* ordered PtGe0.5Si0.5 [Pmma], -1.5% (001) biaxial strain: PET-OMat-S (machine-learned potential) atomic volume 15.5 A^3/atom
* CoAg [R-3m]: MACE-MPA-0 (machine-learned potential) atomic volume 14.6 A^3/atom
* tetragonal ZrO2, -1.2% axial strain in the [001] direction: DFT-PBEsol atomic volume 11.0 A^3/atom; vs lab value: unstrained ZrO2 (P42/nmc): volume = 11.13 Å³/atom (diffraction)
* Zn2InSc3O8 [R-3m]: MACE-MPA-0 (machine-learned potential) atomic volume 12.5 A^3/atom
* La2Co2GaAs [Imm2]: SevenNet-0 (machine-learned potential) (remark: doubtful: it relaxed to a cell whose proportions differ from the given one's by over 8%) atomic volume 20.8 A^3/atom
* La8Rh2Co3 [Pm-3m]: DFT-PBE atomic volume 26.9 A^3/atom
* InAlO3 [P63/mmc]: SevenNet-0 (machine-learned potential) atomic volume 11.3 A^3/atom
* ZrNbRu2Si2 [Pm], +2% uniaxial strain along [100]: DFT-PBE atomic volume 15.5 A^3/atom